Calculated properties

[PBEsol] Ba3AsClBr2 (P4/mmm): hole mass (harmonic mean over directions) = 0.308 m_e, shear modulus (Hill average) = 16.11 GPa, Young's modulus (Hill average) = 40.83 GPa, elastic constant C11 = 72.62 GPa, elastic constant C12 = 8.56 GPa
[PBEsol+SOC] CeTeF (P63/mmc, hexagonal): density of states within about 0.2 eV of the Fermi level = 2.781 states/eV per atom, largest spin moment on one atom = 0.865 μB, largest orbital moment on one atom, in size = 0.883 μB
[LDA] In8As7Sb (R3): reflectance at 589 nm = 50.98 %, refractive index at 589 nm = 4.599, extinction coefficient at 589 nm = 2.486, refractive index at 193 nm = 0.930, extinction coefficient at 193 nm = 2.364
[PET-MAD-S 1.6+D3(BJ) (machine-learned potential)] Hf2GeSiO8 (P-4m2, tetragonal), +1.5% equibiaxial strain in (001), other strain components zero: energy relative to the unstrained cell = 7.154 meV/atom, mean in-plane stress, positive in tension = 6.284 GPa
[BEEF-vdW] hcp Al (P63/mmc), +5.4% shear strain between [0001] and [11-20]: density of states within about 0.2 eV of the Fermi level = 0.422 states/eV per atom, mean Fermi velocity = 14.30 10⁵ m/s
[PBEsol] BiNbO4 (P-1): computed band gap = 2.59 eV; vs experiment: optical gap = 3.36 eV (at an unstated temperature, by diffuse reflectance, on a polycrystal)
[PET-MAD-S 1.6+D3(BJ) (machine-learned potential)] C5As4 (R3c, rhombohedral): volume = 22.0 Å³ per atom
[MACE-MPA-0 (machine-learned potential)] ScPt2Si2 (I4/mmm) (remark: without LO-TO splitting): highest zone-center phonon = 476 cm⁻¹
[r2SCAN+rVV10] Al4N2PSb (Cm): volume = 16.3 Å³ per atom
[rVV10] IrAgCuBr6 (R3, rhombohedral) (remark: doubtful: the smearing may have much effect on the result): magnetic moment = 0.10 μB per atom
[r²SCAN] Mo5V3 (Cmmm) (remark: doubtful: two programs disagree under PBEsol): refractive index at 589 nm = 3.679, extinction coefficient at 589 nm = 3.925, extinction coefficient at 193 nm = 3.016
[PBEsol] NiCo2Rh (Pmm2, orthorhombic), ε_biax = +0.75% in the (001) plane (remark: doubtful: the differences between the cells may be largely numerical noise or rounding): magnetocrystalline anisotropy (positive for an easy axis) = -0.017 meV/atom, magnetocrystalline anisotropy per volume (positive for an easy axis) = -0.233 MJ/m³
[r2SCAN+D3(BJ)] C3H6Cl6Si3 (P-1), at 0.5 GPa (remark: doubtful): electron effective mass = 2.54 electron masses
[PBEsol+SOC] MgNa2SnSe4 (I-4): hole mass (harmonic mean over directions) = 0.520 m_e
[r2SCAN+D3(BJ)] C8H16N2O8S2 (P-1, triclinic), -1.5% strain applied along the [001] axis: computed band gap = 3.67 eV
[r2SCAN+D3(BJ)] BaAs2Cl8 (C2/m, monoclinic): formation energy = -1.30 eV per atom
[SG4] Ga2V5C3 (R-3m, rhombohedral): computed band gap = 0.00 eV
[r²SCAN] Ti2ZrHfAs2 (Cmmm, orthorhombic): density of states within about 0.4 eV of the Fermi level = 0.536 states/eV per atom, energy relative to the I4mm order = -0.020 meV/atom
[PET-MAD-S 1.6 (machine-learned potential)] CaSrSb (I4/mmm, tetragonal): lowest optical phonon at the zone centre (negative if imaginary) = 67.51 cm⁻¹
[DD-PBE0] SiN2 (Pa-3, cubic), ε_biax = +2.4% in the (001) plane: computed band gap = 6.61 eV
[PBEsol] Al4Co3Pt (P4/mmm, tetragonal): lowest optical phonon at the zone centre (negative if imaginary) = 69.47 cm⁻¹
[MN12-SX] Cd2Mg2S3Se (C2, monoclinic): computed band gap = 2.71 eV
[B1WC] Rb3CoH6 (Fm-3m), -1.2% biaxial strain in the (111) plane: computed smallest direct gap = 3.919 eV, median energy of the optical transitions = 8.969 eV
[PBEsol+DMFT] PdIrBa2O6 (Fm-3m, cubic), cell parameters taken from Ba2IrNiO6: largest lasting moment of a d shell in the paramagnet = 0.296 μB, largest instantaneous moment of a d shell = 1.177 μB, mass enhancement of the quasiparticles = 1.063
[SevenNet-0 (machine-learned potential)] Ag4Ba2SrCaBi4 (C2/m): formation energy = -0.64 eV per atom
[r²SCAN] LiNa2SbS4 (I-4, tetragonal) (remark: doubtful: it relaxed to a cell whose proportions differ from the given one's by over 8%): formation energy = -0.96 eV per atom
[r²SCAN] cobalt monoboride (CoB) (Pnma, orthorhombic), ε_biax = +1.5% in the (100) plane: reflectance at 589 nm = 60.38 %, refractive index at 589 nm = 3.011, refractive index at 193 nm = 2.104
[r²SCAN] In4GaSb5 (R-3m), at 3 GPa: volume = 26.0 Å³ per atom
[PBEsol] Ni5Si (Cmmm, orthorhombic): formation energy = -0.32 eV per atom
[HLE17] Cr2Nb3 (I4/mmm, tetragonal): computed band gap = 0.00 eV
[r²SCAN] K2ZrBr5Cl (I4mm) (remark: doubtful): electron effective mass = 1.48 electron masses
[r2SCAN+rVV10] PbCaCl4 (C2/m, monoclinic): formation energy = -2.05 eV per atom